## TcZn15Sn16Sb16P16 in P1
r2SCAN+rVV10 results
density: 5.35 g/cm³
energy above competing phases: 63 meV/atom
cohesive energy: 3.07 eV/atom
states at Fermi level: 0.00 per eV per atom

## PbMgO3 in R3c, (11-20) facet
band alignment (HSE06, as a correction to r2SCAN) results
barrier for electrons from InP by HSE06: -1.81 eV
barrier for holes from InP by HSE06: 2.52 eV
limiting barrier from InP by HSE06 at the most stable face: -1.81 eV

## SrCuSeF in P4/nmm
r²SCAN results
volume: 18 Å³/atom
expt.: volume = 18.25 Å³/atom (diffraction)

## RuNb7Si8O32 in I-42m
r²SCAN results
calculated band gap: 0.0 eV

## MoSi2-type Hf2Cu in I4/mmm, (110) facet
r²SCAN results
remark: on (110), next to Hf
energy of H2O's fragments side by side in r2SCAN: -3.84 eV

## Y2InSe in P63/mmc, (10-10) facet
r2SCAN+rVV10 results
work function: 2.9 eV

## AgMg2AlS4 in I-42m
DD-RSH-CAM with spin-orbit coupling results
calculated band gap: 4.4 eV

## L12 FePd3
r²SCAN results
magnetic moment: 1.1 μB/atom
expt.: saturation moment per atom = 1 μB (Cu3Au type, approximate value)

## K2(BF4)F2 in Cm
r2SCAN+rVV10 results
density: 2.67 g/cm³
energy above competing phases: 41 meV/atom
cohesive energy: 4.34 eV/atom

## La7Ag8ScO16 in R-3m
B3LYP results
volume: 19 Å³/atom

## monoclinic lithium zirconium oxide in C2/c, (110) facet
r²SCAN results
surface energy: 1.0 J/m2

## BaAu3Ge in I4mm, (112) facet
r²SCAN results
adsorption energy of whole H2O in r2SCAN: -0.73 eV

## CaFe4As3 in Pnma
r²SCAN results
calculated band gap: 0.0 eV

## La2Th2C3 in R-3m, compare: elements
RPBE results
volume in RPBE: 23.87 Å³ per atom
formation energy in RPBE: -0.230 eV per atom

## B2 TiRu in Pm-3m
r2SCAN, quasi-harmonic to first order results
mean linear thermal expansion at 300 K by r2SCAN: 6.3 10⁻⁶/K
mean linear thermal expansion from 300 to 1000 K by r2SCAN: 6.8 10⁻⁶/K
mean Grüneisen parameter at 300 K by r2SCAN: 1.64
thermal pressure coefficient at 300 K by r2SCAN: 4.30 MPa/K

## BaCdHf7O16 in R3
r2SCAN0 results
volume: 12 Å³/atom

## Ca2SF2 in P-3m1
an estimate of Ce³⁺'s light (r2SCAN+U ΔSCF and a learned potential's force constants) results
estimated Stokes shift of Ce³⁺: 0.21 eV
estimated width of each of Ce³⁺'s two emission bands at 300 K: 182 meV

## Hf3NiSi3 in C2/m
r²SCAN results
density: 10.13 g/cm³
energy above competing phases: -3 meV/atom
cohesive energy: 6.28 eV/atom
states at Fermi level: 0.37 per eV per atom

## chalcopyrite silver aluminium diselenide in I-42d
r²SCAN results
density: 4.95 g/cm³
energy above competing phases: -51 meV/atom
cohesive energy: 3.62 eV/atom
expt.: density = 5.07 g/cm³ (chalcopyrite, X-ray)

## ordered GaTa0.125Nb0.875O4 in Cm
r2SCANh results
calculated band gap: 5.0 eV

## Ti5CN4 in R-3m
r²SCAN results
formation energy: -1.8 eV/atom

## NaTaO3 (sodium metatantalate) in Pnma
r²SCAN results
density: 6.53 g/cm³
energy above competing phases: 196 meV/atom
cohesive energy: 6.21 eV/atom
expt.: density = 7.119 g/cm³ (perovskite type, X-ray cell volume)

## BaGaSi in P-6m2
r²SCAN results
volume: 27 Å³/atom

## Cs16TeF15 in Fm-3m
r²SCAN results
largest atomic moment: 0.68 μB
magnetisation: 0.00 T
lead of parallel spins over the best other order: -164 meV per magnetic atom

## K2BeSe2 in Ibam
r²SCAN results
density: 3.05 g/cm³
energy above competing phases: -48 meV/atom
cohesive energy: 3.36 eV/atom

## monocalcium silicate-walstromite
HSE06 results
volume: 13 Å³/atom
expt.: volume = 13.26 Å³/atom (diffraction)

## Ba2CrN3 in Cmce
r²SCAN results
magnetic moment: 0.0 μB/atom

## CsDyCdSe3 in Cmcm
HSE06 results
formation energy: -1.5 eV/atom

## Ga2AlSb3 in I-4m2, (112) facet
r²SCAN results
surface energy: 0.7 J/m2

## In7GaP8 in F-43m
DD-r2SCANH with spin-orbit coupling results
calculated band gap: 1.5 eV

## Y3GaTe2 in I4/mmm
r²SCAN results
formation energy: -1.3 eV/atom

## Li2Zn3Ge6O16 in P21
r²SCAN results
formation energy: -1.9 eV/atom